| formula | symmetry | case | functional | remark | result | experiment |
|---|---|---|---|---|---|---|
| trigonal ordered In0.75Ga0.25Se0.75S0.25 | P3m1 | biaxial ε_∥ = +0.8%, (0001) plane | PBE+D3(BJ) | - | cell volume per atom 27.5 Å³/atom | - |
| monoclinic ordered In0.5Ga1.5O3 | Cm | biaxial ε_∥ = -0.5%, (010) plane | PET-OMat-S (machine-learned potential) | - | cell volume per atom 12.2 Å³/atom | - |
| rhombohedral FeBiO3 | R3c | biaxial ε_∥ = -0.5%, (0001) plane | PET-OMat-S (machine-learned potential) | not the ground state | cell volume per atom 12.8 Å³/atom | unstrained FeBiO3 (R3c): volume 12.47 Å³/atom (295 K, diffraction) |
| monoclinic SbNb2AsO10 | Pm | biaxial ε_∥ = +2.4%, (001) plane | DFT-r2SCAN | doubtful | electronic DOS in a window of about ±0.4 eV centered on the Fermi energy 0.059 states/eV per atom; total energy per atom referenced to zero strain 12.01 meV per atom | - |
| hcp Pt | - | biaxial ε_∥ = +4.5%, (0001) plane | MACE-MPA-0 (machine-learned potential) | - | cell volume per atom 16.5 Å³/atom | unstrained Pt (Fm-3m): volume 15.08 Å³/atom (diffraction) |
| rhombohedral ordered In0.4Ga0.2Al0.4P | R3m | - | DFT-PBEsol | - | lowest optical phonon frequency at Γ (imaginary shown as negative) 43.38 cm⁻¹ | - |
| h-BN | P63/mmc | -1% uniaxial strain along [1-100] | HSE06@PBE | - | theoretical min. direct gap 4.878 eV | BN (hexagonal (h-BN), P63/mmc): smallest direct gap 6.4 eV (film, 300 K, photocurrent spectroscopy) |
| wurtzite InSb | P6_3mc | - | BLYP | - | cell volume per atom 39.5 Å³/atom | InSb (F-43m): volume 33.85 Å³/atom (diffraction) |